DFT results

With PET-OMAD-S (machine-learned potential), we obtain for BaYCuS2Te (Cmcm) a formation energy of -1.56 eV per atom.
With GGA-PBEsol, we obtain for Rh4PdSi2 (R-3m) a formation energy of -0.51 eV per atom.
With DFT-LDA, we obtain for Au5Ta (P4/mmm) (remark: doubtful: it includes the strain energy of another functional's geometry) a formation energy of -0.07 eV per atom.
With SevenNet-l3i5 (machine-learned potential), we obtain for Ga2S2Te (Immm) a formation energy of -0.35 eV per atom.
With HSE, we obtain for W2Co3Cu (R-3m) a formation energy of 0.15 eV per atom.
Calculations on PdIrFe4Ge2 (P-4m2) with GGA-PBEsol yield a formation energy of -0.12 eV per atom.
With r²SCAN, we obtain for L12 Pd3Ti a formation energy of -0.66 eV per atom. Measurements on Pd3Ti (P63/mmc) find a formation enthalpy of -260 kJ/mol (powder, direct synthesis calorimetry).
Calculations on PbCu7 (I4/mmm) with HSE (remark: doubtful: it relaxed to a cell whose proportions differ from the given one's by over 8%) yield a formation energy of 0.08 eV per atom.
Calculations on C7H8N4Te (P21) with HSE06+D3(BJ) (remark: doubtful: it includes the strain energy of another functional's geometry) yield a formation energy of 0.02 eV per atom.
With r²SCAN, we obtain for Al3Ga3In2As8 (P3m1) (ordered P3m1 structure with 30% unlike-atom pairs) a formation energy of -0.47 eV per atom.
With r²SCAN, we obtain for SnBaSb2O8 (C2/m) a formation energy of -1.82 eV per atom.
With PET-OMat-S (machine-learned potential), we obtain for GaAgSeTe (R3m) (remark: doubtful: it includes the strain energy of another functional's geometry) a formation energy of -0.02 eV per atom.